Calculated properties

Crystal  Symmetry  System  measured  Method  Remark  Result
Mn6ZnGaC2  P4/mmm  -  -  MACE-MPA-0 (machine-learned potential)  -  lowest q = 0 optical phonon frequency ν_opt (minus sign if imaginary) 111.5 1/cm
Be5Zr  P6/mmm  -  -  r2SCAN  doubtful: it includes the strain energy of another functional's geometry  E_form -0.27 eV per atom
Cu3Au-type Pt3Zn  -  -  volume = 14.75 Å³/atom (diffraction)  MACE-MPA-0 (machine-learned potential)  -  mean atomic volume 15.1 A^3/atom
chalcopyrite CuGaTe2  I-42d  +1.6% biaxial strain in the (001) plane, other dimensions held  -  PET-OMAD-S (machine-learned potential)  -  E_strain 4.790 meV/atom; mean in-plane normal stress in the tension-positive convention 1.707 GPa
Ga3AsSb2  Imm2  on the lattice of In3AsSb2  -  PBEsol  -  VRH shear modulus G 23.68 GPa; aggregate Young's modulus Y (VRH) 49.21 GPa; ν (Hill average) 0.039; aggregate compressional wave velocity V_P 3.310 km/s; transverse sound velocity v_t of the polycrystalline aggregate 2.293 km/s; elastic Debye temperature θ_D 232.8 K
TiO2  P6222  -  TiO2 (P42/mnm): volume = 10.38 Å³/atom (diffraction)  GFN1-xTB (tight binding)  -  mean atomic volume 17.0 A^3/atom
face-centered cubic Pt  -  -  C44 = 76.5 GPa (fcc), Poisson's ratio = 0.397, longitudinal speed of sound = 3.96 km/s (298 K), transverse speed of sound = 1730 m/s (293 K), Debye temperature = 230 K (approximate value)  r2SCAN  -  C44 56.99 GPa; ν (Hill average) 0.412; aggregate compressional wave velocity V_P 4.024 km/s; transverse sound velocity v_t of the polycrystalline aggregate 1.556 km/s; elastic Debye temperature θ_D 211.4 K
InPS4  I-4  -1% equibiaxial strain in (001)  unstrained InPS4 (I-4): refractive index = 2.5125 (at 508.6 nm, along c)  PBE  -  lowest q = 0 optical phonon frequency ν_opt (minus sign if imaginary) 76.97 1/cm; ⟨ε_∞⟩ 5.407; static refractive index n(0) averaged over directions 2.325; signed birefringence (n_ε − n_ω) 0.097
Al4P3As  R3m  +6.75% shear, axes [1-100] and [0001]  -  PBE  -  lowest q = 0 optical phonon frequency ν_opt (minus sign if imaginary) 65.79 1/cm; ⟨ε_∞⟩ 8.540; static refractive index n(0) averaged over directions 2.922
NbW3S5Se3  Pm  +2.25% equibiaxial strain in (001)  -  LDA  doubtful  density of states within about 0.4 eV of the Fermi energy 0.253 states/eV per atom
HfZrO4  Pc  under 4 GPa  -  PBEsol  -  mean atomic volume 11.2 A^3/atom
Er3V2MnGe6  Cmmm  -  -  PBE  -  unit cell dimension a 5.498 Å; cell parameter along the b axis 18.93 Å; c 8.304 Å
HfSi3C4  P3m1  -  -  r2SCAN  -  E_form -0.25 eV per atom
LiY3Pd2Zn2  R-3m  -  -  PBE  -  D_calc 5.552 g cm⁻³; average distance from each atom to its closest neighbor 2.779 Å; unit cell dimension a 4.208 Å; c 36.12 Å; average Zn-site bond length (7 nearest neighbors) 2.602 Å
Sc2In2AlBN6  Cm  -  -  PBE  -  average B-site bond length (4 nearest neighbors) 1.639 Å
SnWS3Se  P3m1  -  -  r²SCAN+D3(BJ)  -  unit cell dimension a 3.403 Å; c 12.41 Å; D_calc 6.375 g cm⁻³; average distance from each atom to its closest neighbor 2.518 Å; minimum first-shell coordination distance d_min of Sn 2.544 Å; maximum distance from Sn to its first-shell neighbors 2.550 Å